orthorhombic PdSi by r2SCAN => volume 15 Å³/atom; vs measured: volume = 14.51 Å³/atom (diffraction)